DFT results

HSE06 gives AgCrP2Se6 in C2/c a theoretical VBM–CBM gap of 1.50 eV.
HSE06 gives CaMgGe2O6 in C2/c, No. 15 a minimum direct CB1–CB2 splitting near the CBM (HSE06, up to 5 eV) of 2.06 eV.
r²SCAN+rVV10 gives Ba2CdSe3 in Pnma a shear modulus of 22 GPa and a Young's modulus of 57 GPa.
r2SCAN predicts that Hf4SiN2 in Cmcm, No. 63 has a formation energy from the elements of -1.35 eV atom⁻¹.
optB86b-vdW predicts that Bi3InS6 in R3m has a calculated density of 6.17 g/cc and a ΔE vs. competing phases of 28 meV/atom.
r2SCAN gives the (131) surface of HfGaGe in Cmcm, No. 63 a γ_surf of 1.40 J/m^2.
HSE06 gives Tl16Hg7NbTe16 in P1, No. 1 a theoretical direct gap Eg^dir of 0.92 eV.
r2SCAN gives NdOs2GeC in Cmcm, No. 63 (remark: 4f moments left out) a magnetic moment per atom of 0.00 μB/atom.
r²SCAN+rVV10 gives Cu2HgSnTe4 in I-42m a calculated density of 6.67 g/cc, a ΔE vs. competing phases of 2 meV/atom, a cohesive energy of the solid of 2.95 eV atom⁻¹ and a DOS at EF of 0.03 per eV per atom. In the lab, Cu2HgSnTe4 (I-42m) shows a density of 6.76 g/cm³ (stannite, 300 K, X-ray).
r2SCAN gives α-protactinium a volume of 24.5 Å³ per atom. As measured, Pa (I4/mmm) has a volume of 24.94 Å³/atom (diffraction).
r²SCAN+rVV10, against HSE06's band edges gives B on Si's site in Ba3SiO in Pnma a donor ionization energy of 0.20 eV, a defect acceptor level above the valence band edge of 0.40 eV and a deepest defect energy level (above the VBM or below the CBM, whichever is closer) of 0.20 eV.
a hydrogen-like model (on r²SCAN's band mass) gives a C-on-P substitution in Cd2Ge2AsP3 in C2, No. 5 (remark: a hydrogen-like estimate) a defect acceptor level above the valence band edge of 0.02 eV and a deepest defect energy level (above the VBM or below the CBM, whichever is closer) of 0.02 eV.